[r²SCAN] ordered Zr0.5Ti0.5Si2 (space group F222), W_Ti, dopant: W, 16.7%: DOS within ~0.4 eV of EF = 0.303 states/eV per atom
[GGA-PBE] Al2B4P3N3 (space group C2) (remark: doubtful): DOS within ~0.4 eV of EF = 0.188 states/eV per atom
[MS2] WNbSSe3 (space group P3m1) (remark: doubtful): DOS within ~0.4 eV of EF = 0.396 states/eV per atom
[SCAN] SnPtSe4 (space group P-3m1): DOS within ~0.4 eV of EF = 0.161 states/eV per atom
[GGA-PBEsol] Co8FeSe4S4 (space group I4/mmm): DOS within ~0.4 eV of EF = 0.527 states/eV per atom
[GGA-PBEsol] Sn2Li7 (space group Cmmm): DOS within ~0.4 eV of EF = 0.163 states/eV per atom
[r²SCAN] IrO2 (space group Cmmm), v_Ir⁰ (site 2 of 2), 24-atom simulation cell, +1% equibiaxial strain parallel to (110): DOS within ~0.4 eV of EF = 0.566 states/eV per atom
[WC] Te (space group Pm-3m): DOS within ~0.4 eV of EF = 0.584 states/eV per atom
[r²SCAN] LaPt5 (space group P6/mmm): DOS within ~0.4 eV of EF = 0.589 states/eV per atom
[GFN1-xTB (tight binding)] NbMoS2Se2 (space group P-6m2) (remark: doubtful: it relaxed to a cell whose proportions differ from the given one's by over 8%): DOS within ~0.4 eV of EF = 0.582 states/eV per atom
[GGA-PBE] Nb2C (space group P-3m1), N_C, dopant: N, 16.7%: DOS within ~0.4 eV of EF = 0.448 states/eV per atom
[r²SCAN] fcc Co: DOS within ~0.4 eV of EF = 0.731 states/eV per atom, spin polarisation in the vicinity of the Fermi level = -65.13 %, maximum site-projected spin moment = 1.875 μ_B; vs measured: Co (cubic close-packed (fcc), nanocrystalline, Fm-3m): ordered moment = 1.8 μB (film, 21.6 nm, for Co, 300 K, SQUID magnetometry)
[r²SCAN] Hf8C5 (space group R-3m), N_C (site 3 of 3), 1/10 substitution: DOS within ~0.4 eV of EF = 0.348 states/eV per atom
[AM05] Sc7YN8 (space group C2/m), O_N (site 3 of 4), dopant: O, 6.25%: DOS within ~0.4 eV of EF = 0.075 states/eV per atom
[GGA-PBE] WN (space group P6_3mc), O_i⁰, 36-site supercell: DOS within ~0.4 eV of EF = 0.549 states/eV per atom
[rSCAN] GaAl2 (space group P-3m1) (remark: doubtful): DOS within ~0.4 eV of EF = 0.295 states/eV per atom
[BLYP] LaBC (space group I4mm), Lu_La, 1/8 substitution: DOS within ~0.4 eV of EF = 0.226 states/eV per atom
[GGA-PBE] MoSiC2 (space group R3m), v_Si⁰, 28-site supercell (remark: doubtful: the average over energy may be far from the value at the Fermi level itself, and can even change the other way): DOS within ~0.4 eV of EF = 0.416 states/eV per atom
[rVV10] VTiP2Te6 (space group C2), Se_P, dopant: Se, 25%: DOS within ~0.4 eV of EF = 0.610 states/eV per atom, spin polarisation in the vicinity of the Fermi level = 24.24 %, total spin magnetic moment of the cell = 3.643 μ_B, maximum site-projected spin moment = 1.841 μ_B
[GGA-PBEsol] ordered Hf0.4Ti0.6N (space group C2/m), O_N (site 1 of 3), 1/15 substitution: DOS within ~0.4 eV of EF = 0.389 states/eV per atom
[LAK] AlW2Si3 (space group P4mm): DOS within ~0.4 eV of EF = 0.301 states/eV per atom
[PW91] SnCuAg2 (space group Pmm2), Au_Ag (site 1 of 3), dopant: Au, 6.25%: DOS within ~0.4 eV of EF = 0.275 states/eV per atom
[DFT-LDA] MoNbS4 (space group P-6m2): DOS within ~0.4 eV of EF = 0.364 states/eV per atom
[GGA-PBE] BiPtTe (space group P2_13): DOS within ~0.4 eV of EF = 0.462 states/eV per atom